## Pd5CdAs (space group P4/mmm), lead at the arsenic position (Pb_As), site fraction 1/4
r²SCAN results
lattice constant a: 4.052 Å
lattice constant c: 7.105 Å
mean distance from the doped site to its 8 nearest neighbours: 2.653 Å
change in volume per atom: 2.779 %

## SnGe5C6 (space group P31m)
LDA results
bulk modulus: 188 GPa

## ZrTiO4 (space group Pc), (010) surface, 15.0 Å film
LDA+U results
remark: doubtful: it includes the strain energy of another functional's geometry
surface energy: 1.96 J/m²

## La2NiSi3 (space group P-6m2), neutral lanthanum self-interstitial (La_i), supercell size: 24 atoms, reference: pure elements
LDA results
formation energy: 3.15 eV

## argutite (germanium(IV) oxide), nitrogen at the oxygen position (N_O), 1-in-16 doping, with -2% equibiaxial strain parallel to (001)
HSE06@PBE results
remark: doubtful
theoretical widest gap near the Fermi level: 2.742 eV
experimental value: undoped GeO2 (rutile, P42/mnm): band gap 4.6 eV (single crystal, spectroscopic ellipsometry)

## SnGeSi10 (space group Cm), neutral vacancy on the silicon sublattice (V_Si) (site 8 of 10), supercell size: 36 atoms, reference: pure elements
PBE results
remark: doubtful: it includes the strain energy of another functional's geometry
formation energy: 3.23 eV

## zinc-blende boron nitride (110) surface, 16.7 Å thick film
r²SCAN results
theoretical smallest direct gap: 3.652 eV
experimental value: BN (hexagonal (h-BN), P63/mmc): smallest direct gap 6.4 eV (film, 300 K, photocurrent spectroscopy)

## CoPtNiAl3 (space group C2/m), gold at the platinum position (Au_Pt), site fraction 1/4
PBE results
substitution energy: 1.54 eV

## ferric niobate (space group Cmmm)
PBEsol results
remark: not the ground state
magnetic moment: 0.81 μB per atom

## Hf4PdCd (100) surface (space group C2/m), 17.8 Å thick film
PBEsol results
work function: 3.42 eV

## B20 rhodium monogermanide (space group P213)
PBEsol results
remark: doubtful
density of states within about 0.4 eV of the Fermi level: 0.327 states/eV per atom

## TlAs (110) surface (space group F-43m), 13.5 Å thick film
PBE results
ionization energy: 4.62 eV

## MnP-type nickel monosilicide
PBE results
formation energy: -0.50 eV per atom
experimental value: formation enthalpy -86.3 kJ/mol

## CuNi3Sn2, (001) film, about 13 Å thick ({001} on the underlying tetragonal axes), with Al for the outermost Sn
LDA results
density of states within about 0.2 eV of the Fermi level: 0.554 states/eV per atom

## ScInN2 (11-20) surface (space group P3m1), 7.1 Å thick film
PET-OMAD-S (machine-learned potential) results
surface energy: 1.51 J/m²

## titanium(IV) oxide (001) surface (space group Pnma), 18.1 Å thick film
B3LYP results
theoretical band gap: 4.26 eV
experimental value: bulk TiO2 (anatase, I41/amd): band gap 3.23 eV

## Si5C3Ge2 (space group Cm)
MACE-MPA-0 (machine-learned potential) results
shear modulus (Hill average): 50.02 GPa
Young's modulus (Hill average): 133.2 GPa
Poisson's ratio (Hill average): 0.332
Vickers hardness (empirical estimate): 7.553 GPa

## HfNiSi (space group F-43m), (110) surface, 10.1 Å film
PBE results
remark: doubtful: it includes the strain energy of another functional's geometry
surface energy: 2.31 J/m²

## dipalladium silicide (space group Fm-3m), copper at the palladium position (Cu_Pd), site fraction 1/16
PBEsol results
remark: doubtful: the average over energy may be far from the value at the Fermi level itself, and can even change the other way
density of states within about 0.4 eV of the Fermi level: 0.459 states/eV per atom

## CoAgAs4 (11-20) surface (space group R-3m), 8.4 Å thick film
MACE-MPA-0 (machine-learned potential) results
surface energy: 0.36 J/m²

## MnCoAlIn (space group Imma)
r²SCAN results
density of states within about 0.4 eV of the Fermi level: 0.628 states/eV per atom
spin polarisation near the Fermi level: -49.45 %
largest spin moment on one atom: 3.413 μB

## zinc-blende aluminium arsenide (110) surface, 10.1 Å thick film
RPBE results
remark: doubtful: it includes the strain energy of another functional's geometry
surface energy: 0.66 J/m²

## 1T-PtSe2 (space group P-3m1), sheet, 3 layers
LDA results
work function: 4.95 eV

## PtZnO2 (space group P4/nmm), two-dimensional (2D) nanosheet, 3L
LDA results
ionization energy: 6.00 eV